Within r2SCAN+rVV10, BiSbPo₃ [R3m] is found to have a formation enthalpy of -0.10 eV/atom.
Li6AgU2N6 [P-31c] was studied in r²SCAN, where its formation enthalpy equals -0.91 eV/atom.
Within revPBE, ZrCl₃ [P6₃/mcm] (remark: it relaxed far from the starting structure) is found to have a formation enthalpy of -1.76 eV/atom. Measurements on ZrCl3 (phase not stated) find a formation enthalpy of -171 kcal/mol (298 K).
CePt₂ [Fd3̄m] was studied in PBE0, where its formation enthalpy equals -1.25 eV/atom.
Within r2SCAN+rVV10, BaMgBiSb [I4/mmm] is found to have a formation enthalpy of -0.91 eV/atom.
Within r²SCAN, SmNiZn [P6̄2m] is found to have a formation enthalpy of -0.40 eV/atom.
Within r2SCAN+U, MgCoMn3O8 [Cm] is found to have a formation enthalpy of -1.93 eV/atom.
Within r2SCAN+rVV10, Cs₆InS₄ [P6₃mc] is found to have a formation enthalpy of -1.23 eV/atom.
Cu₂Sb [P4/nmm] was studied in revTPSS, where its formation enthalpy equals 0.00 eV/atom. As measured, it has a formation enthalpy of -2.75 kcal/mol.
Within r²SCAN, TiFe [Pm3̄m] is found to have a formation enthalpy of -0.23 eV/atom. In experiments on it, the formation enthalpy is -45 kJ/mol (at 298 K, by solution calorimetry).
Within r2SCAN+U, CoF3 [P3121] is found to have a formation enthalpy of -2.12 eV/atom. When CoF3 (R-3c) is measured, the formation enthalpy is -790 kJ/mol, or -2.05 eV/atom (298 K).
Ba₅Ge₂Bi [I4/mcm] was studied in r²SCAN, where its formation enthalpy equals -0.83 eV/atom.
Within r2SCAN+rVV10, VOIBr₂ [P1̄] is found to have a formation enthalpy of -1.21 eV/atom.
Sr5Ge2As [I4/mcm] was studied in r²SCAN, where its formation enthalpy equals -0.85 eV/atom.
Within r2SCAN+U, Na₅Ni₆O₁₂ [P1] is found to have a formation enthalpy of -1.29 eV/atom.
RbMnS₂ [C2/c] was studied in r2SCAN+rVV10, where its formation enthalpy equals -1.14 eV/atom.